First-principles data

compound & symmetry & system & method & volume [Å³ per atom] & measured \\
\hline
Cd3Ge & Fm-3m & - & MACE-MPA-0 (machine-learned potential) & 22.6 & - \\
In4Al2P5Sb & Pm & -1.5% uniaxial strain along [001] & PET-OMAD-S (machine-learned potential) & 24.7 & - \\
hexagonal Pd3Ni3GeSi2 & P-6 & -2% biaxial strain parallel to (0001) & DFT-PBEsol & 12.5 & - \\
Bi2Sb2SeTe5 & Cm & +1.5% uniaxial strain along [010] & PBE+D3(BJ) & 31.8 & - \\
monoclinic TaNbV2N4 & Pm & uniaxial strain ε = +1.5% along [100] & PET-OMat-S (machine-learned potential) & 10.0 & - \\
monoclinic SnGe2Si3N8 & Pm & uniaxial strain ε = -2% along [001] & PET-OMat-S (machine-learned potential) & 12.1 & - \\
sphalerite (ZnS) & - & P = 4 GPa & DFT-PBE & 19.2 & ZnS (F-43m) at ambient pressure: volume 19.09 Å³/atom (diffraction) \\
tetragonal CrN & I4/mmm & +1.2% biaxial strain parallel to (001) & MACE-MPA-0 (machine-learned potential) & 8.8 & unstrained CrN (Fm-3m): volume 8.92 Å³/atom (diffraction) \\
Mo5TiN6 & P-3m1 & - & DFT-PBE & 10.0 & - \\
TbFe10Ge2 & P4/nmm & - & DFT-PBE & 13.2 & - \\
TaVMoSi6 & P2 & - & DFT-PBE & 13.8 & - \\
bcc V & - & - & DFT-PBEsol & 13.1 & volume 13.73 Å³/atom (diffraction) \\
tetragonal Sn2GeC & P-4m2 & - & PET-MAD-S 1.6 (machine-learned potential) & 21.8 & - \\
TaGe & F-43m & at 4 GPa & PET-OMAD-S (machine-learned potential) & 23.1 & - \\
monoclinic Sr6Gd2In4O15 & C2 & - & PBE+U & 16.6 & - \\
hexagonal AgInSb2 & P-6m2 & - & SCAN & 26.0 & - \\